DFT results

K3(B12H12)I in R-3m was studied in r2SCAN, where its net magnetization equals 0.00 Bohr magnetons per atom. PdPt5ThU in P4/mmm was studied in r2SCAN (remark: the magnetic order is undecided), where its net magnetization equals 0.29 Bohr magnetons per atom. Within HSE06, K2SrP4O12 in I-4 is found to have a calculated electronic band gap of 7.55 eV. Within r2SCAN, GaMg2Ni3 in P-3m1 (non-spin-polarized) is found to have a density ρ of 6.34 g cm⁻³, a cohesive energy (E_coh) of 3.60 eV atom⁻¹ and a density of states at the Fermi level of 0.60 per eV per atom. EuSiZn in P6_3/mmc was studied in r2SCAN, where its modulus of elasticity in shear equals 48 GPa and its modulus of elasticity in tension equals 114 GPa. TlSr3Fe4O12 in Amm2 was studied in r²SCAN+U, where its density ρ equals 6.03 g cm⁻³, its energy relative to competing phases equals 78 meV per atom and its density of states at the Fermi level equals 0.12 per eV per atom. Al2LiNaSe4 in Amm2 was studied in HSEsol, where its calculated electronic band gap equals 2.34 eV. RbCd4S4Cl in P3m1 was studied in HSE06, where its calculated electronic band gap equals 2.36 eV. Cu2SnTe3 in Imm2 was studied in r2SCAN, where its volume equals 28.7 Å3/atom. Within r2SCAN, MnN3Sb2Th3 in P4/nmm is found to have a density ρ of 8.64 g cm⁻³, an energy relative to competing phases of 5 meV per atom, a cohesive energy (E_coh) of 6.03 eV atom⁻¹ and a density of states at the Fermi level of 0.16 per eV per atom. Li2NiO8W2 in P-1 was studied in PBE, where its heat of formation equals -1.99 eV atom⁻¹. LiOs2P2 in I4/mmm was studied in r2SCAN, where its calculated electronic band gap equals 0.00 eV. Cs3NiO6 in C2/c was studied in r²SCAN+U (remark: the magnetic order is undecided), where its maximum local magnetic moment equals 0.77 μB, its magnetic polarization J equals 0.15 T and its energetic preference for ferromagnetism over the lowest-lying alternative ordering equals 1 meV per magnetic atom. O12Ra4Si3Ti in Pm was studied in HSE06, where its volume equals 16.0 Å3/atom. Within r²SCAN+rVV10, Sr2Bi2Sn3I10 in R3m is found to have a heat of formation of -0.94 eV atom⁻¹. MnPd2Y in Fm-3m was studied in r2SCAN, where its density ρ equals 8.07 g cm⁻³, its cohesive energy (E_coh) equals 4.54 eV atom⁻¹ and its density of states at the Fermi level equals 0.489 per eV per atom. Within PBE+U, FeLi3O5Si in P1 is found to have a density ρ of 3.67 g cm⁻³. Within r2SCAN, KPdS2 in C2/m is found to have a volume of 23.4 Å3/atom. FeNbS3 in P2_1/m was studied in r²SCAN+rVV10, where its calculated electronic band gap equals 0.00 eV. Within r²SCANh, HfO2 in I4_1/acd is found to have a net magnetization of 0.00 Bohr magnetons per atom. Within r2SCAN, Ge4Ni4U3 in Immm is found to have a heat of formation of -0.49 eV atom⁻¹. Within HSE06, Ga3Rb in I-4m2 is found to have a calculated direct gap Eg^dir of 0.78 eV. When Bi2O5Te (Aem2) is measured, the band gap is 3.21 eV. Bi2O5Te in Cmc2_1 was studied in HSE06, where its calculated direct gap Eg^dir equals 3.73 eV. Within r²SCAN+rVV10, CsMnFeTe3 in C2/m is found to have a calculated direct gap Eg^dir of 1.08 eV.